Calculated properties

magnesium niobium nitride Mg2NbN3 in C2/c, no. 15 by PET-MAD-S 1.6+D3(BJ) (machine-learned potential) => mean atomic volume 12 A^3/atom
W-Ag compound W5Ag in Cmmm, no. 65, +2% (001) biaxial strain by optB88-vdW => mean atomic volume 17 A^3/atom
CaTeF6 in C2/m, no. 12 by SevenNet-l3i5 (machine-learned potential) => mean atomic volume 20 A^3/atom
Ag2MgSiTe4 in I-4, no. 82 by HSE => mean atomic volume 31 A^3/atom
Al4In2AsP3Sb2 in C2, no. 5 by r²SCAN => mean atomic volume 25 A^3/atom
HgAu2SiS3Te in Cm, no. 8, +0.75% (001) biaxial strain by r²SCAN => mean atomic volume 26 A^3/atom
Ga2InBAs3P in Cm, no. 8 by r²SCAN => mean atomic volume 21 A^3/atom
aluminum indium phosphide AlIn2P3 in P6322, no. 182 by r²SCAN => mean atomic volume 20 A^3/atom
titanium in P6/mmm, no. 191 by PET-OMat-S (machine-learned potential) => mean atomic volume 17 A^3/atom [observed: Ti (P63/mmc): volume = 17.66 Å³/atom (diffraction)]
GeSe2O8 in C2/m, no. 12 by PBEsol+D3(BJ) => mean atomic volume 14 A^3/atom
sodium digermanate in C2/m, no. 12 by MACE-MPA-0 (machine-learned potential) => mean atomic volume 14 A^3/atom
AlHgSI in P3m1, no. 156 by PET-OMat-S+D3(BJ) (machine-learned potential) => mean atomic volume 29 A^3/atom
Zn4AuCuLa2Ge2 in Amm2, no. 38 by PET-OMAD-S (machine-learned potential) => mean atomic volume 19 A^3/atom
Sr4ZnCdP2As2 in Pm by r2SCANh => mean atomic volume 29 A^3/atom
AgGaSe2 in P-4m2 by r²SCAN => mean atomic volume 25 A^3/atom [observed: AgGaSe2 (I-42d): volume = 24.42 Å³/atom (diffraction)]
ordered Mg0.5Cd0.5Se in P-4m2, no. 115, -1.2% (001) biaxial strain by MACE-MPA-0 (machine-learned potential) => mean atomic volume 28 A^3/atom
Sc4GeO8 in C2/m, no. 12 by rigid-ion Morse (force field) => mean atomic volume 13 A^3/atom
Rh-Ni-Al compound RhNiAl2 in Cmmm, no. 65 by GGA-PBEsol => mean atomic volume 13 A^3/atom
Al5InN4P2 in R3, no. 146 by TM => mean atomic volume 15 A^3/atom
rubidium potassium mercury telluride RbKHgTe in I-4m2, no. 119 by PBEsol+D3(BJ) => mean atomic volume 32 A^3/atom
Ca-Mg-Pd compound Ca2MgPd2 in Immm, no. 71, +2.4% (001) biaxial strain by DFT-LDA => mean atomic volume 22 A^3/atom
trirutile magnesium ditantalate, uniaxial strain ε = -1.6% along [110] by HSE => mean atomic volume 11 A^3/atom [observed: unstrained MgTa2O6 (P42/mnm): volume = 11.38 Å³/atom (diffraction)]
CdZnTe2 in Pmm2, -1% biaxial strain in the (001) plane by HSE => mean atomic volume 32 A^3/atom
rubidium zinc gold sulfide RbZnAuS2 in Cmme, no. 67 by r²SCAN => mean atomic volume 25 A^3/atom